Hf3Sn (Pm-3m) was studied in r²SCAN, where its volume equals 22 Å³ per atom. hexagonal close-packed aluminum was studied in HSE06 (remark: doubtful: the k-mesh, or the interpolation on it, may be too coarse), where its volume equals 16 Å³ per atom. In experiments on Al (Fm-3m), the volume is 16.41 Å³/atom (diffraction). Within PET-MAD-S 1.6 (machine-learned potential), strontium calcium nitride (SrCa₂N₂) (P3̄m1, No. 164) is found to have a volume of 19 Å³ per atom. the Li-Ir-Au-In compound Li₄IrAuIn₂ (P6̄m2, No. 187) was studied in HSE06, where its volume equals 18 Å³ per atom. Within PET-OMAD-S (machine-learned potential), ScPt2Cd (P4/mmm) (at 10 GPa) is found to have a volume of 16 Å³ per atom. Within PBEsol, the Cr-Ru compound CrRu₄ (I4/m, No. 87) is found to have a volume of 13 Å³ per atom. Within MACE-MPA-0 (machine-learned potential), Ba3Lu2O6 (I4/mmm) is found to have a volume of 18 Å³ per atom. Within r²SCAN+rVV10, lead tin sulfide (PbSnS₂) (P2₁/m, No. 11) is found to have a volume of 25 Å³ per atom. A15 V₃Co (uniaxial strain ∥ [110]: +3%) was studied in r²SCAN, where its volume equals 12 Å³ per atom. magnesium platinum boride (Mg₂Pt₄B) (Cmmm, No. 65) (-3% equibiaxial strain in (001)) was studied in PBEsol, where its volume equals 14 Å³ per atom. ordered Cd₀.₅Hg₀.₅Se₀.₂₅Te₀.₇₅ (P1, No. 1) was studied in PET-OMat-S (machine-learned potential), where its volume equals 35 Å³ per atom. ZrTi₂GeO₈ (Cm, No. 8) was studied in PBEsol, where its volume equals 12 Å³ per atom. rubidium silver hafnium telluride (Rb₂Ag₂HfTe₄) (C2/m, No. 12) (-1% equibiaxial strain in (001)) was studied in PBEsol, where its volume equals 30 Å³ per atom. BaCo2Si (P63/mmc) (-3.6% biaxial strain in the (0001) plane) was studied in PET-OMat-S (machine-learned potential), where its volume equals 19 Å³ per atom. Within PBEsol, the Co-Ni-Al compound CoNiAl (P3m1, No. 156) is found to have a volume of 12 Å³ per atom. strontium ruthenium iron oxide (Sr₃RuFe₂O₉) (P3̄m1, No. 164) was studied in r²SCAN, where its volume equals 12 Å³ per atom. the Au-Pd-Cu-Sn compound AuPd₂CuSn₂ (P3m1, No. 156) (uniaxial strain ∥ [11̄00]: -0.5%) was studied in r²SCAN+D3(BJ)+SOC, where its volume equals 17 Å³ per atom. B₅AlN₄As₂ (R3, No. 146) was studied in MACE-MPA-0 (machine-learned potential), where its volume equals 10 Å³ per atom. Pb2ScBiO6 (Fm-3m) was studied in WC, where its volume equals 14 Å³ per atom. ordered Y₂PTe₀.₂₅Se₀.₇₅ (Imm2, No. 44) (external pressure of 2 GPa) was studied in PET-OMat-S (machine-learned potential), where its volume equals 24 Å³ per atom. Within HSE06+D3, W3S2Se2Te2 (P3m1) (at 0.5 GPa) is found to have a volume of 21 Å³ per atom. ordered Cd₀.₃₇₅Zn₀.₆₂₅Se₀.₅Te₀.₅ (R3m, No. 160) (uniaxial strain ∥ [0001]: -2.25%) was studied in r²SCAN, where its volume equals 28 Å³ per atom. Within r²SCAN, ordered Ge₀.₅Sn₀.₅Pb₂C₂ (I4̄, No. 82) is found to have a volume of 20 Å³ per atom. tungsten mononitride (Pnma, No. 62) was studied in MS0, where its volume equals 10 Å³ per atom. In the lab, WN (P-6m2) shows a volume of 10.23 Å³/atom (diffraction).